DFT results

[HISS] tetragonal copper cadmium germanium selenide (remark: doubtful): theoretical widest gap near the Fermi level = 1.260 eV; vs lab value: band gap = 1.2 eV (tetragonal stannite, single crystal, 300 K, optical absorption)
[MACE-MPA-0 (machine-learned potential)] Sr3TiAl2O9 (space group P-3m1), neutral O vacancy (next to 2 Al), 45-atom cell, from the pure elements: defect formation energy = 0.47 eV